Calculated properties

## Ba3Zr2SnO9 (space group P4/mmm), at 4 GPa
r²SCAN results
hole mass (harmonic mean over directions): 1.326 m_e

## CdZnSe2 (space group P3m1), +1% uniaxial strain along [0001]
PBE0@PBE results
calculated smallest direct gap: 2.281 eV
lab value: unstrained CdZnSe2 (alloy, F-43m): band gap = 2.1 eV (experimental value quoted from Adachi's 2009 compilation)

## Mg3SSeTe (space group P3m1)
PBEsol results
calculated band gap: 1.3 eV

## Ba2HfZrO6 (space group P4/mmm)
SevenNet-l3i5 (machine-learned potential) results
volume: 15 Å³/atom

## tetragonal ZrHfPb2O6 (space group I4mm)
r²SCAN results
lattice constant a: 5.835 Å
lattice constant c: 8.451 Å
density: 9.005 g/cm³
mean distance to the nearest neighbour: 2.134 Å
shortest distance from Hf to its first shell of neighbours: 1.974 Å
longest distance from Hf to its first shell of neighbours: 2.228 Å

## tetragonal lithium hydroxide (LiOH) (space group P4/nmm), +1.5% strain along [100], no Poisson relaxation
HSE06@PBE results
calculated band gap: 6.1 eV

## TaNbO5 (space group Pm), +2% biaxial strain in the (001) plane, other dimensions held
PBEsol results
remark: doubtful
mean electron effective mass: 0.45 m_e

## ScTeCl, two-dimensional crystal, +3.6% in-plane uniaxial strain perpendicular to the shortest lattice vector, other dimensions fixed
LDA results
lowest optical phonon at the zone centre (negative if imaginary): 27.12 cm⁻¹